Calculated properties

monoclinic O₈SeTe₃ (C2), P = 4 GPa by r2SCAN+D3(BJ)-ATM => calculated band gap 3.5 eV
tetragonal Ca₂MgNSb (P4/mmm) by WC => calculated band gap 0.0 eV
half-Heusler IrSbTi, P = 2 GPa by HSE => calculated band gap 1.7 eV [experiment: IrSbTi (F-43m) at ambient pressure: optical gap 2.4 eV (diffuse reflectance)]
monoclinic MoO₄Zn (P2₁/c), biaxially strained by -1.5% in the (001) plane, cell otherwise fixed by GGA-PBEsol => calculated band gap 4.2 eV [experiment: unstrained MoO4Zn (wolframite, P2/c): band gap 3.22 eV]